{"formula": "SnCuO2", "sg": "P4mm", "xc": "PBE+D3(BJ)", "remark": "doubtful", "atomic volume [A^3/atom]": 15.3}
{"formula": "CoCu3", "sg": "R-3m", "xc": "MEAM (force field)", "atomic volume [A^3/atom]": 11.7}
{"formula": "purple plague (AuAl2)", "sg": "Fm-3m, cubic", "case": "pressurized to 10 GPa", "xc": "EAM (force field)", "atomic volume [A^3/atom]": 17.6, "experiment": "AuAl2 (Fm-3m) at ambient pressure: volume = 18.00 Å³/atom (diffraction)"}
{"formula": "LaTiTaO6", "sg": "P312, trigonal", "xc": "SevenNet-l3i5 (machine-learned potential)", "atomic volume [A^3/atom]": 13.8}